[r2SCAN+D3(BJ)] C10H8Cl2F2N2Pt [P-1]: V/N = 11.6 A^3/atom; vs observed: volume = 11.95 Å³/atom (150 K, diffraction)